We ran BLYP on Ce7Ni3 (P63mc) and found that its shear modulus of a randomly oriented polycrystal is 16.6 GPa, its effective isotropic Young modulus Y is 42.7 GPa, its aggregate Poisson's ratio is 0.287, its elastic modulus C11 is 55.7 GPa, its elastic modulus C12 is 24.6 GPa and its elastic modulus C13 is 20.2 GPa. When alpha-Ti (P63/mmc) is calculated with r²SCANh, the shear modulus of a randomly oriented polycrystal is 66.5 GPa, the effective isotropic Young modulus Y is 169 GPa, the aggregate Poisson's ratio is 0.272, the elastic modulus C11 is 213 GPa, the elastic modulus C12 is 84.4 GPa and the elastic modulus C13 is 76.5 GPa. Experiment gives it a shear modulus of 44 GPa (hexagonal), a Young's modulus of 110 GPa (annealed), a Poisson's ratio of 0.31 (polycrystal, 298 K), a C11 of 162.4 GPa (single crystal, 300 K), a C12 of 92 GPa (hcp) and a C13 of 66 GPa (single crystal). We ran rev-vdW-DF2 on orthorhombic perovskite NdScO3 and found that its shear modulus of a randomly oriented polycrystal is 85.0 GPa, its effective isotropic Young modulus Y is 218 GPa, its aggregate Poisson's ratio is 0.283, its elastic modulus C11 is 277 GPa, its elastic modulus C12 is 111 GPa and its elastic modulus C13 is 127 GPa. When Fe2P (P-62m, No. 189) is calculated with PBE+U, the shear modulus of a randomly oriented polycrystal is 52.7 GPa, the effective isotropic Young modulus Y is 130 GPa and the aggregate Poisson's ratio is 0.229. When Eu (Im-3m, No. 229) is calculated with AM05, the shear modulus of a randomly oriented polycrystal is 10.0 GPa, the effective isotropic Young modulus Y is 24.7 GPa, the aggregate Poisson's ratio is 0.237, the elastic modulus C11 is 20.2 GPa, the elastic modulus C12 is 13.4 GPa and the elastic modulus C13 is 13.4 GPa. In the lab, Eu (bcc, Im-3m) shows a shear modulus of 7.9 GPa (300 K), a Young's modulus of 18.2 GPa (298 K) and a Poisson's ratio of 0.152. When zircon-type BiVO4 is calculated with PBE+D3, the shear modulus of a randomly oriented polycrystal is 35.4 GPa, the effective isotropic Young modulus Y is 96.6 GPa, the aggregate Poisson's ratio is 0.363, the elastic modulus C11 is 198 GPa, the elastic modulus C12 is 41.2 GPa and the elastic modulus C13 is 85.3 GPa. When CsCl-type TmZn is calculated with PBE, the shear modulus of a randomly oriented polycrystal is 35.5 GPa, the effective isotropic Young modulus Y is 90.2 GPa, the aggregate Poisson's ratio is 0.272, the elastic modulus C11 is 96.3 GPa, the elastic modulus C12 is 50.7 GPa and the elastic modulus C13 is 50.7 GPa. In experiments on it, the shear modulus is 38.1 GPa (single crystal, 300 K, Hill average of measured single-crystal elastic constants), the Young's modulus is 97 GPa (single crystal, 300 K, Hill average of measured single-crystal elastic constants), the Poisson's ratio is 0.27 (single crystal, 300 K, Hill average of measured single-crystal elastic constants), the C11 is 103 GPa (300 K) and the C12 is 55.2 GPa (at 300 K). When BaMnF4 (Cmc21) is calculated with r²SCAN+rVV10, the shear modulus of a randomly oriented polycrystal is 23.3 GPa, the effective isotropic Young modulus Y is 61.7 GPa, the aggregate Poisson's ratio is 0.324, the elastic modulus C11 is 148 GPa, the elastic modulus C12 is 43.4 GPa and the elastic modulus C13 is 61.4 GPa. We ran revPBE on xenotime TbPO4 and found that its shear modulus of a randomly oriented polycrystal is 55.4 GPa, its effective isotropic Young modulus Y is 144 GPa, its aggregate Poisson's ratio is 0.301, its elastic modulus C11 is 213 GPa, its elastic modulus C12 is 23.3 GPa and its elastic modulus C13 is 85.5 GPa. When cubic Y2O3 (Ia-3, No. 206) is calculated with vdW-DF-cx, the shear modulus of a randomly oriented polycrystal is 66.9 GPa, the effective isotropic Young modulus Y is 174 GPa, the aggregate Poisson's ratio is 0.304, the elastic modulus C11 is 218 GPa, the elastic modulus C12 is 113 GPa and the elastic modulus C13 is 113 GPa. In experiments on Y2O3 (Ia-3), the shear modulus is 66.3 GPa (cubic), the Young's modulus is 175 GPa (298 K), the Poisson's ratio is 0.29 (ceramic, Raytran yttria), the C11 is 223.6 GPa (single crystal, 295 K, Brillouin spectroscopy) and the C12 is 112.4 GPa (single crystal, 295 K, Brillouin spectroscopy). When YAB (YAl3(BO3)4) (R32, No. 155) is calculated with rVV10, the shear modulus of a randomly oriented polycrystal is 87.3 GPa, the effective isotropic Young modulus Y is 227 GPa, the aggregate Poisson's ratio is 0.299, the elastic modulus C11 is 390 GPa, the elastic modulus C12 is 185 GPa and the elastic modulus C13 is 91.3 GPa. Experiment gives it a C11 of 404.7 GPa (295 K, ultrasonic pulse-echo), a C12 of 211.4 GPa (295 K, ultrasonic pulse-echo) and a C13 of 97.5 GPa (295 K, ultrasonic pulse-echo). We ran LDA on Ti2GaN MAX phase and found that its shear modulus of a randomly oriented polycrystal is 122 GPa, its effective isotropic Young modulus Y is 300 GPa, its aggregate Poisson's ratio is 0.227, its elastic modulus C11 is 339 GPa, its elastic modulus C12 is 96.0 GPa and its elastic modulus C13 is 116 GPa. When orthorhombic perovskite SmScO3 is calculated with B3LYP, the shear modulus of a randomly oriented polycrystal is 86.9 GPa, the effective isotropic Young modulus Y is 222 GPa, the aggregate Poisson's ratio is 0.279, the elastic modulus C11 is 307 GPa, the elastic modulus C12 is 116 GPa and the elastic modulus C13 is 120 GPa. When Mg3Al2Si3O12 (Ia-3d) is calculated with r²SCANh, the shear modulus of a randomly oriented polycrystal is 95.8 GPa, the effective isotropic Young modulus Y is 244 GPa, the aggregate Poisson's ratio is 0.273, the elastic modulus C11 is 308 GPa, the elastic modulus C12 is 114 GPa and the elastic modulus C13 is 114 GPa. Experiment gives it a shear modulus of 89.6 GPa (pyrope, 298 K, Voigt-Reuss-Hill average), a Poisson's ratio of 0.274 (295 K, Voigt-Reuss-Hill average of measured elastic constants), a C11 of 296 GPa (pyrope, single crystal, 298 K, adiabatic) and a C12 of 111.1 GPa (single crystal, Brillouin spectroscopy). When dwornikite (NiSO4·H2O) is calculated with BLYP, the shear modulus of a randomly oriented polycrystal is 31.4 GPa, the effective isotropic Young modulus Y is 79.3 GPa, the aggregate Poisson's ratio is 0.263, the elastic modulus C11 is 133 GPa, the elastic modulus C12 is 57.0 GPa and the elastic modulus C13 is 30.6 GPa. We ran OFR2 on skutterudite CoAs3 and found that its shear modulus of a randomly oriented polycrystal is 95.4 GPa, its effective isotropic Young modulus Y is 230 GPa, its aggregate Poisson's ratio is 0.205, its elastic modulus C11 is 276 GPa, its elastic modulus C12 is 56.8 GPa and its elastic modulus C13 is 56.8 GPa.